When Ac2CrAlO6 in P4/mmm is calculated with AM05 (remark: not the ground state), the volume is 11.7 Å³/atom.
We ran rVV10 on Zr2TiS2Se4 in P3m1 (ε_biax = +1% in the (0001) plane) and found that its energy relative to the unstrained cell is 1.749 meV/atom and its mean in-plane stress, positive in tension is 1.203 GPa.
We ran PBEsol on HfCoGe2 in P4/nmm and found that its elastic constant C33 is 200.9 GPa, its elastic constant C44 is 103.2 GPa, its Poisson's ratio (Hill average) is 0.256, its longitudinal speed of sound in a polycrystal is 4.985 km/s, its transverse speed of sound in a polycrystal is 2.855 km/s and its elastic Debye temperature is 380.2 K.
We ran SevenNet-l3i5+D3(BJ) (machine-learned potential) on AlSiO3 in P-31m (-1% uniaxial strain along [1-100]) and found that its volume is 11.0 Å³/atom.
We ran rSCAN on CoIrGe2 in P21 and found that its density of states within about 0.2 eV of the Fermi level is 0.340 states/eV per atom.
We ran MACE-MPA-0 (machine-learned potential) on Pb3Zn2Se2Te3 in Immm (remark: without LO-TO splitting) and found that its highest zone-center phonon is 149 cm-1.
We ran PBEsol on Nb2RuCo3 in R-3m (remark: doubtful: two programs disagree under PBEsol) and found that its extinction coefficient at 589 nm is 4.390.
When tetradymite (Bi2Te2S) (sheared by +4.5% between the [1-100] and [0001] axes) is calculated with LAK, the calculated smallest direct gap is 0.751 eV. Experimentally, unstrained Bi2Te2S (R-3m) has a band gap of 0.22 eV (polycrystal, from the Seebeck coefficient against temperature).